DFT results

formula & space group & system & theory & atomic volume [A^3/atom] & experimental value \\
\hline
Rb2AgSb & Cmcm & +1.6% biaxial strain in the (100) plane & DFT-PBEsol & 37.5 & - \\
galena (PbS) & - & - & DFT-PBEsol & 25.7 & volume = 25.91 Å³/atom (150 K, diffraction) \\
greenockite (CdS) & - & uniaxial strain ε = +1.2% along [0001] & PET-OMAD-S (machine-learned potential) & 24.9 & unstrained CdS (P63mc): volume = 25.12 Å³/atom (diffraction) \\
IrNi3Si8 & R-3m & +1.2% biaxial strain in the (0001) plane & PET-MAD-S 1.6 (machine-learned potential) & 13.7 & - \\
LaRu2FeO6 & R3 & - & PET-OMat-S (machine-learned potential) & 11.9 & - \\
W4MoN5 & P-6m2, No. 187 & (0001) biaxial strain, ε = +1% & DFT-PBE & 10.4 & - \\
HfWO5 & Pmn21 & at 4 GPa & PET-MAD-S 1.6 (machine-learned potential) & 13.9 & - \\
LiMg6AlO8 & P4/mmm & - & PET-OMat-S+D3(BJ) (machine-learned potential) & 9.0 & - \\
CaYPS & P4/mmm, No. 123 & (100) biaxial strain, ε = -1.6% & MACE-MPA-0 (machine-learned potential) & 22.5 & - \\
Y2O3 & P-42_1c, No. 114 & - & DFT-PBE & 18.1 & Y2O3 (Ia-3): volume = 14.87 Å³/atom (diffraction) \\
GeSi3O8 & P3, No. 143 & - & DFT-r2SCAN & 16.2 & - \\
PrCo3Si2 & Imma, No. 74 & - & DFT-PBE & 14.2 & - \\